BiLiO₆Te (Imma, No. 74), +1.5% biaxial strain in the (001) plane; PET-OMat-S+D3(BJ) (machine-learned potential); atomic volume: 16.1 A^3/atom
Nb₂Se₅ (I4/mmm, No. 139), at 3 GPa; GFN1-xTB (tight binding) (remark: doubtful: it relaxed to a cell whose proportions differ from the given one's by over 8%); atomic volume: 35.3 A^3/atom
Ge₃S₂Se (I4/mmm, No. 139); DFT (PBEsol); atomic volume: 19.9 A^3/atom
AlGa₃N₂P₂ (P3m1, No. 156), +1.6% biaxial strain in the (0001) plane; DFT (PBEsol); atomic volume: 15.8 A^3/atom
AlP₃Sc₂ (P-6m2, No. 187); vdW-DF-cx; atomic volume: 18.1 A^3/atom
GeO₆SiW (P2, No. 3); MACE-MPA-0 (machine-learned potential); atomic volume: 17.5 A^3/atom
Cd₈Se₃Te₅ (Pm, No. 6), -3.6% uniaxial strain along [010]; MACE-MPA-0+D3(BJ) (machine-learned potential); atomic volume: 32.3 A^3/atom
LiAg2Ge (Fm-3m); DFT (PBE); atomic volume: 16.6 A^3/atom; vs expt.: volume 15.82 Å³/atom (diffraction)
C₃Ta₂V (P-3m1, No. 164); MACE-MPA-0 (machine-learned potential); atomic volume: 10.5 A^3/atom
CoGePd₃Si₃ (Pm, No. 6), +1% biaxial strain in the (001) plane; PET-MAD-S 1.6 (machine-learned potential); atomic volume: 14.4 A^3/atom
PtTe₄V (P2/m, No. 10), -2.4% uniaxial strain along [100]; PBE+D3(BJ); atomic volume: 24.3 A^3/atom
T2-Al₂C₂Mg; PET-OMat-S (machine-learned potential); atomic volume: 11.5 A^3/atom; vs expt.: volume 11.49 Å³/atom (298 K, diffraction)
LaNaO₆Ru₂ (P4/mmm, No. 123); DFT (PBE); atomic volume: 12.1 A^3/atom
Pb3Si3N8 (P-6); PET-OMAD-S (machine-learned potential); atomic volume: 13.6 A^3/atom
barium hexafluorotitanate (BaTiF₆) (R-3, No. 148); DFT (PBE); atomic volume: 21.5 A^3/atom
NbO₁₀Ta₂V (Amm2, No. 38), at 15 GPa; DFT (PBE); atomic volume: 14.3 A^3/atom
PbSi (P6₃mc, No. 186); PET-OMAD-S (machine-learned potential); atomic volume: 29.5 A^3/atom
B2 InRh; r2SCAN meta-GGA; atomic volume: 16.5 A^3/atom; vs expt.: volume 16.32 Å³/atom (diffraction)
AlMnO₃ (P-1, No. 2), -2.4% biaxial strain in the (001) plane; DFT (PBE); atomic volume: 9.3 A^3/atom
CrReS₆ (P4/m, No. 83); MACE-MPA-0 (machine-learned potential); atomic volume: 20.3 A^3/atom
cubic SrTiO3 (Pm-3m), +2% uniaxial strain along [001]; DFT (PBE); atomic volume: 12.4 A^3/atom; vs expt.: unstrained SrTiO3 (Pm-3m): volume 11.85 Å³/atom (diffraction)
BiKO₆ScTa (P4mm, No. 99); DFT (PBE); atomic volume: 16.2 A^3/atom
rhombohedral bismuth(III) selenide; DFT-LDA; atomic volume: 27.2 A^3/atom; vs expt.: volume 28.38 Å³/atom (diffraction)
As₂Ge₂Te₅ (P-3m1, No. 164); rVV10; atomic volume: 29.1 A^3/atom
AsClCuSc (R3m, No. 160); PBE+D3(BJ); atomic volume: 22.1 A^3/atom
AsGa₇Sb₆ (R3m, No. 160); DFT (PBE); atomic volume: 29.1 A^3/atom
Ge₃Si₂Sn₃ (Pmm2, No. 25), +1% uniaxial strain along [010]; DFT (PBEsol); atomic volume: 26.4 A^3/atom
SrRuO3 (I4/mcm), -2% biaxial strain in the (001) plane; DFT (PBEsol); atomic volume: 11.6 A^3/atom; vs expt.: unstrained SrRuO3 (Pnma): volume 12.08 Å³/atom (diffraction)
GeO₃Zr₂ (P-6m2, No. 187); DFT (PBEsol); atomic volume: 13.2 A^3/atom
iron disilicide (FeSi₂) (Fmmm, No. 69); DFT (PBEsol); atomic volume: 12.0 A^3/atom; vs expt.: FeSi2 (P4/mmm): volume 12.88 Å³/atom (diffraction)
Ag₂CoIn₃Sn₂ (Pm, No. 6); DFT (PBE); atomic volume: 22.4 A^3/atom
Al₂As₃Ga (P3m1, No. 156); DFT (PBEsol); atomic volume: 22.8 A^3/atom